First-principles data

At the PBEsol0 level, CaCd₂Sb₂ (P3̄m1) (remark: doubtful: the step to a band edge, which was taken from another method's bands, may not hold here) shows a calculated band gap of 1.16 eV.
At the PBE+D3 level, AlB3P4 (Imm2) shows a calculated band gap of 0.56 eV.
According to PBE, cubic double perovskite Sr₂CrReO₆ (+3% (111) biaxial strain, out-of-plane dimension fixed) (remark: doubtful) has a calculated band gap of 0.00 eV. As measured, Sr2CrReO6 (Fm-3m) has a band gap of 0.21 eV (film, optical absorption and electrical transport).
At the revPBE level, Pb2SSe (R-3m) (+3% shear strain between [1-100] and [0001]) shows a calculated band gap of 0.43 eV. Experiment gives unstrained PbS0.5Se0.5 (alloy, Fm-3m) a band gap of 0.33 eV (300 K).